r2SCAN+rVV10 run on BiInO2 in P6_3/mmc finished: enthalpy of formation = -1.42 eV per atom
r2SCAN run on Cs2SiS3 in C2/m, gap: HSE06, wavelength: 589, thickness: 500 finished: calculated Kane energy parameter of the lowest vertical band-to-band transition = 0.00 eV
r2SCAN run on SnSbTe2 in R-3m, no spin finished: cell volume per atom = 33.0 Å^3/atom
r2SCAN run on Fe3Al2Si4 in Cmcm finished: density = 5.06 g/cm^3, energy above the convex hull of competing phases = 26 meV per atom, cohesive energy (E_coh) = 4.68 eV per atom, DOS(EF) = 0.17 per eV per atom
r2SCAN run on Ti8C3N2 in C2/m, slab: large finished: r²SCAN adsorption energy of O = -3.98 eV
r2SCAN run on Zn3BeS4 in R3m, v_{Zn}^{0} finished: change in total cell magnetization due to one vacancy = 0.16 μ_B
r2SCAN run on (113) Cu13Si2 surface in P-1 finished: specific surface energy = 1.37 J m-2
r2SCAN run on (311) Ag5Au5Zn2 surface in C2/m finished: work function = 4.76 eV
HSE06 run on AgMn16Cr7O32 in P-1 finished: cell volume per atom = 10.9 Å^3/atom
HSE06 run on ZnSc2S4 thiospinel finished: calculated Eg (direct) = 1.54 eV [lab value: band gap 2.07 eV (powder, diffuse reflectance)]
r2SCAN+rVV10 run on V3O2Te4 in C2/m finished: calculated E_gap = 0.00 eV
r2SCAN run on (051) Sc7Ge2Te2 surface in Imm2 finished: specific surface energy = 0.95 J m-2